crystal  space group  theory  result  experiment
half-Heusler LiInGe  F-43m  r²SCAN  volume per atom 21 Å³ per atom  -
rutile FeF2  P42/mnm  r2SCAN+U  volume per atom 12 Å³ per atom  volume = 12.17 Å³/atom (diffraction)
MgPdIn  Pnma  r²SCAN  mass density 7.32 g cm⁻³; signed distance to the hull of all other phases (positive above) 14 meV per atom; energy of cohesion 3.27 eV atom⁻¹; density of states at the Fermi energy 0.32 per eV per atom  -
F6 Hg1 Pb1  R-3  r2SCAN+rVV10  volume per atom 15 Å³ per atom  -
La4 O15 Sr1 Ti4  P3c1  r²SCAN  ε∞ 5.28; minimum optical phonon frequency at q = 0 43 cm-1; highest Γ-point phonon frequency including LO–TO splitting 789 cm-1; mean infrared-active phonon frequency 117 cm-1  -
Nb5 Pt3  C2  r2SCAN, from the Fermi surface  average plasma frequency 1.58 eV  -
α-SnO  -  HSE06 with spin-orbit coupling  E_inv (HSE06, negative for inverted bands) 2.81 eV; HSE06 band gap including spin–orbit coupling 0.27 eV; HSE06 topological band gap 0.00 eV  -
Ca1 Ge1 Sr1  Pnma  r2SCAN+rVV10  effective hole mass mh* along the direction of largest mass 4.57 m_0; energy separation between the highest and second-highest valence bands at the VBM k-point 0.16 eV; minimum CB to CB+1 separation ΔE_min around the CBM 0.67 eV; minimum energy spacing between the highest and second-highest valence bands near the band edge 0.00 eV; averaged effective mass of the heavier carrier type (electron or hole) 0.70 m_0; e–h directional contrast 13.9  -
Cs3 F1 H2  P4/mmm  r2SCAN+rVV10  E_f -1.2 eV atom⁻¹  -
α-SnSe  -  optB86b-vdW  mass density 6.07 g cm⁻³; signed distance to the hull of all other phases (positive above) -90 meV per atom  density = 6.179 g/cm³
Ag3 S8  R-3  r²SCAN  transparency bandwidth above the lowest plasmon energy 0.00 eV; hyperbolic window width ΔE 0.00 eV; C* 45; L* value 44; red–green coordinate a* 42; CIELAB yellow-blue coordinate b* 17  -
Tl4TiO4  I41/a  r²SCAN  calculated band gap Eg 3.0 eV  -